Simulation summary

PBE predicts that tetragonal Ge2 Hf1 Nb1 O8 (P-4m2, no. 115) has a formation energy from the elements of -2.2 eV atom⁻¹.
PBEsol predicts that K2GeF6 (P-3m1) (+1% uniaxial strain along [0001]) has a total energy per atom referenced to zero strain of -0.056 meV per atom and a uniaxial tensile stress (negative in compression) of 0.389 GPa.
PBEsol gives orthorhombic Cd1 F3 H3 Ti1 (Pmmm, no. 47) (uniaxial strain ε = -2.4% along [010]) an electronic density of states near the Fermi level (within about 0.2 eV) of 0.116 states/eV per atom, a spin polarization ratio near the Fermi energy of 54.65 %, a maximum atom-resolved spin moment of 0.330 μ_B, a total energy per atom referenced to zero strain of 6.864 meV per atom and a uniaxial tensile stress (negative in compression) of -5.699 GPa.
r2SCAN gives SrPbPBr (Pmm2) (remark: doubtful) an electron effective mass m* of 0.67 m₀.
PET-OMat-S (machine-learned potential) predicts that rhombohedral MgGeN2 (magnesium germanium nitride) (R3m, no. 160) ((0001) in-plane biaxial strain of +1.5%) (remark: without LO-TO splitting) has a highest Γ-point phonon frequency of 772 cm⁻¹.
MACE-MPA-0 (machine-learned potential) predicts that tetragonal Cr1 Li2 Se2 (P-4m2, no. 115) has a formation energy from the elements of -0.8 eV atom⁻¹.
PBE predicts that chalcopyrite zinc germanium diarsenide (I-42d, no. 122) (uniaxial strain ε = -1% along [001]) has a volume per atom of 23 Å3/atom. Experiment gives unstrained ZnGeAs2 (I-42d) a volume of 22.40 Å³/atom (diffraction).
PBEsol gives trigonal C1 Mo1 Si1 W1 (P3m1, no. 156) a min. optical phonon freq. at Γ (imag. as negative) of 168.7 cm⁻¹.
HSE06 gives monoclinic Ge1 O8 Ti2 Zr1 (P2, no. 3) (uniaxial strain ε = +3% along [010]) a calculated band gap of 4.2 eV.
PBE predicts that SrPbF4 (R-3m) (-2% biaxial strain in the (0001) plane) has an electron effective mass m* of 0.61 m₀.
r2SCAN gives orthorhombic Al2 Ga1 N3 (C222, no. 21) (external pressure of 7.5 GPa) a largest Ga–ligand distance in the first coordination shell of 1.931 Å and a relative volume variation of -3.330 %.
PET-OMat-S (machine-learned potential) gives Ti2GaAl (Cmmm) a min. optical phonon freq. at Γ (imag. as negative) of 128.7 cm⁻¹.
PBE predicts that tetragonal Ba4 O1 Rb1 Sb3 (I4/mcm, no. 140) ((001) in-plane biaxial strain of -1%) has a length of lattice vector a of 8.963 Å, a length of lattice vector c of 16.76 Å, a crystal density of 5.012 g/cm³, a mean nearest-neighbour (NN) spacing of 2.876 Å, a shortest bond length from O to its first coordination sphere of 2.546 Å and a largest O–ligand distance in the first coordination shell of 2.546 Å. In experiments on unstrained Ba4 O1 Rb1 Sb3 (I4/mcm), a = 8.937 Å (X-ray diffraction).
LDA predicts that trigonal ordered WS1.75Se0.25 (P3m1, no. 156) ((0001) in-plane biaxial strain of +1%) has a calculated band gap of 0.6 eV.
PBE predicts that InGa2Al3Sb6 (P31m) (-2.4% uniaxial strain along [0001]) has an average strain perpendicular to the loading direction of 0.468 %.
rVV10 gives monoclinic Mo1 Se4 Zr1 (P2/m, no. 10) a formation energy from the elements of -0.8 eV atom⁻¹.
r2SCAN gives NiAl2B6 (R-3m) a volume per atom of 8 Å3/atom.
MACE-MPA-0 (machine-learned potential) gives Ba2HgZnO4 (P4/mmm) (+1% biaxial strain in the (001) plane) (remark: without LO-TO splitting) a highest Γ-point phonon frequency of 599 cm⁻¹.
revPBE+D3(BJ) predicts that cuprite-type argentous oxide has a volume per atom of 18 Å3/atom. Experiment gives Ag2O (Pn-3m) a volume of 17.98 Å³/atom (diffraction).
PBE0@PBE predicts that InGaAl2N4 (I-4) (-2.4% uniaxial strain along [100]) has a calculated band gap of 4.1 eV.
PBE gives monoclinic ordered Sc0.5Al0.5N (Cm, no. 8) ((010) in-plane biaxial strain of -1%) a calculated lowest direct bandgap of 3.341 eV.
PBE+D3(BJ) predicts that monoclinic ordered Hf0.75Zr0.25S2 (C2/m, no. 12) (uniaxial strain ε = +2% along [001]) has a directional harmonic mean hole mass ⟨1/m_h*⟩⁻¹ of 0.658 m₀, a total energy per atom referenced to zero strain of 3.485 meV per atom and a uniaxial tensile stress (negative in compression) of 2.650 GPa.
LDA gives rhombohedral ordered PbS0.75Se0.25 (R-3m, no. 166) (-2.4% strain along the [0001] axis, no transverse cell relaxation) a min. optical phonon freq. at Γ (imag. as negative) of 43.83 cm⁻¹.
PBE gives cubic Hg2O (mercurous oxide) (Pn-3m, no. 224) a volume per atom of 25 Å3/atom.